Simulation summary

- Co4AsP3S4 (space group Cm, No. 8): GW (G0W0@HSE06) (remark: doubtful) calculated band gap Eg 1.4 eV
- Cu2TiS3 (space group Cc): PET-OMAD-S (machine-learned potential) polycrystalline shear modulus in the Voigt-Reuss-Hill approximation 14.61 GPa, Young's modulus (Voigt–Reuss–Hill average) 41.34 GPa, Poisson's ratio (Hill) 0.415, polycrystalline longitudinal sound velocity 4.893 km s⁻¹, transverse sound velocity vt of the polycrystalline aggregate 1.869 km s⁻¹, Debye temperature ΘD from the average sound velocity 241.1 K
- indium copper aluminum oxide InCuAl2O4 (space group P-6m2, No. 187), -2.25% uniaxial strain along [11-20], other dimensions held: PET-MAD-S 1.6 (machine-learned potential) lowest optical-branch frequency at the BZ center (negative for an imaginary mode) 63.63 cm-1
- chalcopyrite AgAlS2 (space group I-42d, No. 122): DFT (r2SCAN) volume per atom 21 Å³ per atom [lab value: volume 20.80 Å³/atom (diffraction)]
- ScTiHf2Pd12 (space group I4/mmm), -0.5% uniaxial strain along [100]: SOGGA volume per atom 15 Å³ per atom
- zirconium molybdenum carbide Zr3MoC4 (space group I4/mmm, No. 139): DFT (PBEsol) electronic DOS in a window of about ±0.2 eV centered on the Fermi energy 0.359 states/eV per atom, polycrystalline shear modulus in the Voigt-Reuss-Hill approximation 183.9 GPa, Young's modulus (Voigt–Reuss–Hill average) 447.4 GPa, stiffness matrix element C11 563.6 GPa, stiffness matrix element C12 114.5 GPa, stiffness matrix element C13 113.7 GPa
- K3NaNb4O12 (space group Im-3m), -3.6% biaxial strain in the (111) plane, other dimensions held: DFT (PBEsol) (remark: doubtful: the result may have an error that comes from the set-up or the analysis) electron effective mass 0.36 m_0
- In4Hf2SiO12 (space group P1, No. 1): DFT (r2SCAN) electron effective mass 0.33 m_0
- Ga5Al2P4Sb3 (space group R3m, No. 160), +1.2% biaxial strain in the (10-10) plane: DFT (r2SCAN) calculated band gap Eg 0.0 eV
- As2S2Se (space group R3m), +1% biaxial strain in the (0001) plane: HSE06+D3 volume per atom 21 Å³ per atom
- chalcopyrite CuTlTe2, +1.12% shear strain between [100] and [001]: DFT (r2SCAN) mean NN distance 2.658 angstrom, shortest Te–X distance (X in the first shell) 2.573 angstrom, first-shell Te bond distance (max.) 2.578 angstrom
- Y4ZnPdAu2Al8 (space group Cm, No. 8), +3% uniaxial strain along [001], other dimensions held: DFT (r2SCAN) mean NN distance 2.732 angstrom, shortest Zn–X distance (X in the first shell) 2.725 angstrom, first-shell Zn bond distance (max.) 3.142 angstrom
- CO2 (space group Pbcn, No. 60): r2SCAN+D3(BJ) volume per atom 14 Å³ per atom [lab value: CO2 (Pa-3): volume 14.82 Å³/atom (150 K, diffraction)]
- HfZrNi4 (space group F-43m): DFT (PBEsol) formation enthalpy -0.5 eV atom⁻¹
- V6CoSi7 (space group P4/mmm): hybrid DFT (HSE06) electronic DOS in a window of about ±0.4 eV centered on the Fermi energy 0.523 states/eV per atom
- intermetallic Ta3Al4 (space group Immm, No. 71): PET-OMat-S (machine-learned potential) formation enthalpy -0.2 eV atom⁻¹